First-principles data

RbLuHfO4 (rubidium lutetium hafnium oxide) (P2_1/m, No. 11) by HSE06 → calculated VBM–CBM gap 5.3 eV
K2HfCl6 (I4/m) by HSE06 → calculated VBM–CBM gap 5.5 eV
Au5 S2 Se1 (C2/m, No. 12) by HSE06 → calculated VBM–CBM gap 1.7 eV
ordered CsGe0.25Si0.75 (Cc, No. 9) by HSE06 → calculated VBM–CBM gap 2.0 eV
chromium antimonate (I4_1md, No. 109) by r2SCAN+U+rVV10 → calculated VBM–CBM gap 1.5 eV
La3Ag3Bi4 (I-43d) by HSE06 → calculated VBM–CBM gap 0.8 eV
Cl1 Ne1 O4 Rb1 (Cmcm, No. 63) by DD-r2SCANH with spin-orbit coupling → calculated VBM–CBM gap 11.2 eV
Bi1 F1 O2 Pb1 (P4/nmm, No. 129) by HSE06 → calculated VBM–CBM gap 2.3 eV
BiInSe3 (R3m) by HSE06 → calculated VBM–CBM gap 1.1 eV; vs experiment: BiInSe3 (alloy, R-3m): band gap 0.85 eV (film, optical)
intermetallic Pt2Zn3Al (Cmmm, No. 65) by r2SCAN → calculated VBM–CBM gap 0.0 eV
CeY2O5 (cerium yttrium oxide) (Cm, No. 8) by HSE06 → calculated VBM–CBM gap 3.3 eV
CsSr2InCl6 (cesium strontium indium chloride) (R3, No. 146) by HSE06 → calculated VBM–CBM gap 4.8 eV
uranyl chloride (Pnma, No. 62) by r2SCAN+U → calculated VBM–CBM gap 2.3 eV
SrLa2Sc2O7 (strontium lanthanum scandium oxide) (I4/mmm, No. 139) by PBE0 → calculated VBM–CBM gap 5.7 eV
rock-salt scandium nitride, start: HSE06 by GW (G0W0@HSE06) → calculated VBM–CBM gap 1.4 eV; vs experiment: band gap 0.9 eV
vacancy-ordered double perovskite Cs2PdBr6 (Fm-3m) by DD-r2SCANH with spin-orbit coupling → calculated VBM–CBM gap 2.4 eV; vs experiment: band gap 1.6 eV (indirect)
NiScO3 (R3) by r2SCAN → calculated VBM–CBM gap 0.6 eV
BaHgCdAs2 (barium mercury cadmium arsenide) (I-4m2, No. 119) by r2SCAN+rVV10 → calculated VBM–CBM gap 0.0 eV
CsAgAu2S2 (cesium silver gold sulfide) (C2/m, No. 12) by HSE06 → calculated VBM–CBM gap 2.5 eV
Ho2 Po1 S2 (Immm, No. 71) by HSE06 (remark: 4f levels left out) → calculated VBM–CBM gap 2.1 eV
Cl1 H1 O1 Tl2 (P2_1/m, No. 11) by HSE06 → calculated VBM–CBM gap 2.7 eV
RbLu(CO3)2 (P21/m) by PBE0 → calculated VBM–CBM gap 6.8 eV
NaLiAg2I4 (P2/m) by HSE06 → calculated VBM–CBM gap 1.9 eV
Ag1 P2 S6 Sb1 (P-31c, No. 163) by HSE06 → calculated VBM–CBM gap 1.9 eV